## ordered Cd0.5Hg0.5S (space group R3m), at 1.5 GPa
Stillinger-Weber (force field) results
min. optical phonon freq. at Γ (imag. as negative): 44.93 cm-1

## In4As2NP (space group Cm), at 0.5 GPa
PBEsol results
min. optical phonon freq. at Γ (imag. as negative): 30.35 cm-1

## sodium bismuth hafnium oxide NaBiHf2O6 (space group R3)
HSE06 results
min. optical phonon freq. at Γ (imag. as negative): 95.58 cm-1

## barium gold silicide Ba2Au3Si (space group Pmm2)
PET-MAD-S 1.6 (machine-learned potential) results
min. optical phonon freq. at Γ (imag. as negative): 54.11 cm-1

## silver metaborate (space group C2/c)
HSE06+D3 results
min. optical phonon freq. at Γ (imag. as negative): 77.91 cm-1

## intermetallic Sc2HfIr2 (space group P-3m1), +0.75% uniaxial strain along [11-20]
r2SCAN results
min. optical phonon freq. at Γ (imag. as negative): 120.3 cm-1

## SbP3O4F4 (space group P1)
HSE06+D3(BJ) results
min. optical phonon freq. at Γ (imag. as negative): 50.04 cm-1

## B2 MnPd (space group Pm-3m), +3.6% shear strain between [110] and [001]
MACE-MPA-0 (machine-learned potential) results
remark: not the ground state
min. optical phonon freq. at Γ (imag. as negative): 167.9 cm-1

## ordered Sn0.8Ge0.2Te (space group R-3m)
MACE-MPA-0 (machine-learned potential) results
min. optical phonon freq. at Γ (imag. as negative): -37.46 cm-1

## ZrSi2-type hafnium digermanide
rev-vdW-DF2 results
min. optical phonon freq. at Γ (imag. as negative): 61.12 cm-1

## NbPt2S2Se4 (space group P3m1)
rVV10 results
min. optical phonon freq. at Γ (imag. as negative): 25.41 cm-1

## intermetallic YNi3Cu2 (space group P6/mmm), +0.75% biaxial strain in the (0001) plane
MACE-MPA-0 (machine-learned potential) results
min. optical phonon freq. at Γ (imag. as negative): 60.31 cm-1

## 2H-silicon carbide (space group P63mc), +2.4% biaxial strain in the (11-20) plane, other dimensions held
r2SCAN results
min. optical phonon freq. at Γ (imag. as negative): 268.9 cm-1
⟨ε_∞⟩: 6.739
n_∞ (orientational average): 2.596
experimental value: unstrained SiC (2H, P63mc): refractive index 2.6686 (at 500 nm); unstrained SiC (P63mc): electronic permittivity 6.51 (in the basal plane, long-wavelength limit of Cauchy fit to measured indices)

## chromium gallium boride Cr2GaB (space group P63/mmc)
PET-OMat-S (machine-learned potential) results
min. optical phonon freq. at Γ (imag. as negative): 98.67 cm-1

## strontium palladium hydride SrPdH6 (space group R-3m)
MACE-MPA-0 (machine-learned potential) results
min. optical phonon freq. at Γ (imag. as negative): 69.93 cm-1

## intermetallic HfMnAu4 (space group C2/m), +4.5% shear strain between [010] and [100]
PBEsol results
min. optical phonon freq. at Γ (imag. as negative): 67.08 cm-1

## Li2CdGeS2Se2 (space group C2)
PET-OMAD-S (machine-learned potential) results
min. optical phonon freq. at Γ (imag. as negative): 60.74 cm-1

## half-Heusler CuMgBi, at 3 GPa
HSE03 results
min. optical phonon freq. at Γ (imag. as negative): 151.3 cm-1

## intermetallic MoNi (space group Pmma)
PBEsol results
min. optical phonon freq. at Γ (imag. as negative): 69.44 cm-1

## ordered Mg0.25Cd0.75Te (space group C2/m)
PBEsol results
min. optical phonon freq. at Γ (imag. as negative): 23.64 cm-1

## rubidium copper iodide Rb3CuI2 (space group Immm), +1% biaxial strain in the (001) plane
LDA+U results
min. optical phonon freq. at Γ (imag. as negative): 33.06 cm-1

## In5NP3As (space group Imm2)
GFN1-xTB (tight binding) results
min. optical phonon freq. at Γ (imag. as negative): 26.81 cm-1

## intermetallic Ti2NiGa (space group P4/mmm)
MACE-MPA-0 (machine-learned potential) results
min. optical phonon freq. at Γ (imag. as negative): 101.8 cm-1

## lead tin sulfide PbSnS2 (space group P4/mmm)
PBEsol results
min. optical phonon freq. at Γ (imag. as negative): -89.21 cm-1

## zirconium zinc nitride Zr2ZnN (space group R-3m)
PET-MAD-S 1.6 (machine-learned potential) results
min. optical phonon freq. at Γ (imag. as negative): 114.1 cm-1

## Rh2Co3Ni (space group C2/m)
r2SCAN results
min. optical phonon freq. at Γ (imag. as negative): 120.7 cm-1

## Sr2Ag2NiO2Se2 (space group I4/mmm)
PET-OMat-S (machine-learned potential) results
min. optical phonon freq. at Γ (imag. as negative): 40.60 cm-1

## YPSe4 (space group P-1)
r2SCAN+D3(BJ) results
min. optical phonon freq. at Γ (imag. as negative): 55.94 cm-1

## niobium zinc carbide Nb2ZnC (space group P63/mmc), -1% biaxial strain in the (10-10) plane
PET-OMat-S (machine-learned potential) results
min. optical phonon freq. at Γ (imag. as negative): 59.40 cm-1

## lanthanum palladium arsenide LaPdAs (space group I41md)
HSE06 results
min. optical phonon freq. at Γ (imag. as negative): 43.57 cm-1

## zinc germanide Zn5Ge (space group C2/m), on the lattice of Pd5Ge
PBEsol results
min. optical phonon freq. at Γ (imag. as negative): -65.78 cm-1

## Mg4Sb2O (space group I4/mmm), on the lattice of Mg4Bi2O
PBEsol results
min. optical phonon freq. at Γ (imag. as negative): 82.15 cm-1